According to MACE-MPA-0 (machine-learned potential), PdCo3Ni4Ge4 (space group P3m1) has an E_f of -0.18 eV per atom.

At the DFT (PBEsol) level, Al2AgCuTe4 (space group P1) ((001) in-plane biaxial strain of +3%, no out-of-plane cell relaxation) (remark: doubtful: the gap is so narrow that the bands may be crossed or inverted) shows a calculated band gap of 0.02 eV.

According to PET-OMat-S (machine-learned potential), GaTi4SiC2 (space group P-6m2) has an E_f of -0.80 eV per atom.

According to DFT-LDA, TiNiO3 (space group R3c) (remark: not the ground state; doubtful: the run may have ended in a false, metastable or unconverged electronic or spin state) has a magnetic moment of 0.00 μB/atom. In the lab, TiNiO3 (R-3) shows a saturation moment per atom of 0.446 μB (in a saturating field, 1.5 K, pulsed-field magnetisation).

According to DFT (PBEsol), NaSr2Ca2B3N6 (space group Fmmm) has a me* of 0.38 m₀.

According to DD-RSH-CAM, Bi2Se2ICl (space group P3m1) has a calculated Eg^dir of 1.723 eV.

At the vdW-DF3-opt1 level, In3CuAu3Pd2 (space group P-62m) (at p = 5 GPa) shows a density of states within about 0.2 eV of the Fermi energy of 0.318 states/eV per atom.

At the r2SCAN meta-GGA level, ZrTe (space group P6_3mc) shows an energy relative to the P-6m2 phase of 581.1 meV per atom.

At the DFT (PBEsol) level, Mg5Ti3 (space group Pmmm) shows a theoretical density of 2.837 g/cm³, a mean nearest-neighbour distance of 2.882 Å, a length of lattice vector a of 4.019 Å, a length of lattice vector b of 4.538 Å, a cell parameter along the c axis of 8.507 Å and a ⟨dNN⟩ (Mg site, 12-fold coordination) of 3.034 Å.

At the DFT (PBEsol) level, CaSO3 (space group P2_1/c) (remark: doubtful) shows a me* of 1.32 m₀.

At the RS-DDH level, calcite-type GaBO3 shows a calculated Eg^dir of 7.171 eV and a median energy of optical transitions of 14.82 eV.

According to MS-B86bl, Rh4Zn3Bi (space group I4/mmm) has a density of states within about 0.2 eV of the Fermi energy of 0.252 states/eV per atom.

According to DFT (PBEsol), AlGa2P3 (space group Cm) (+1% equibiaxial strain in (010)) has a cell volume per atom of 20.5 Å^3/atom.

According to HSE06 hybrid DFT, OsCaSrH6 (space group F-43m) (remark: doubtful) has a reciprocal of the direction-averaged inverse hole effective mass of 6.575 m₀.

At the r2SCAN meta-GGA level, Ni2B (space group P6_3/mmc) shows a cell volume per atom of 9.1 Å^3/atom. Experiment gives Ni2B (I4/mcm) a volume of 8.82 Å³/atom (diffraction).

At the r²SCAN+D3(BJ) level, Ga2ZnS4 (space group P-3m1) (at p = 4 GPa) shows a reciprocal of the direction-averaged inverse hole effective mass of 0.568 m₀.

At the HSE06 hybrid DFT level, MoSrS4 (space group I4_1/amd) ((001) in-plane biaxial strain of +4.5%, no out-of-plane cell relaxation) shows a me* of 0.68 m₀.

According to r2SCAN meta-GGA, MAX-phase GaTi2N (ε_[0001] = +0.75%, uniaxial) has a ⟨ε⊥⟩ of -0.189 %.

According to HSE06 hybrid DFT, Pt2Ag3NiIr (space group Cm) (using the IrNiCu2Ag3 cell parameters) (remark: doubtful: the cell isn't fully relaxed) has a calculated band gap of 0.00 eV.

According to r²SCAN+D3(BJ), Ga2CdZnCu2S6 (space group P1) (-2.4% equibiaxial strain in (001)) has a reciprocal of the direction-averaged inverse hole effective mass of 0.548 m₀, a strain-induced change in total energy of 11.39 meV per atom and an average of the two in-plane principal stresses (tension taken as positive) of -3.965 GPa.

At the HSE06 hybrid DFT level, CO2 (space group P6_322) shows a calculated Eg^dir of 8.010 eV.

At the PBEsol+D3 level, SrAsH (space group R3m) (-1.5% equibiaxial strain in (0001)) shows a reciprocal of the direction-averaged inverse hole effective mass of 0.232 m₀, a strain-induced change in total energy of 2.390 meV per atom and an average of the two in-plane principal stresses (tension taken as positive) of -1.150 GPa.

At the DFT (PBEsol) level, Ir3CeB (space group Pm-3m) shows an E_f of -0.52 eV per atom.

According to r²SCAN+D3(BJ)-ATM, C4H2N2O4 (space group P21/c) (at 3 GPa) has a cell volume per atom of 8.8 Å^3/atom. When C4H2N2O4 (P21/c) at ambient pressure is measured, the volume is 10.12 Å³/atom (293 K, diffraction).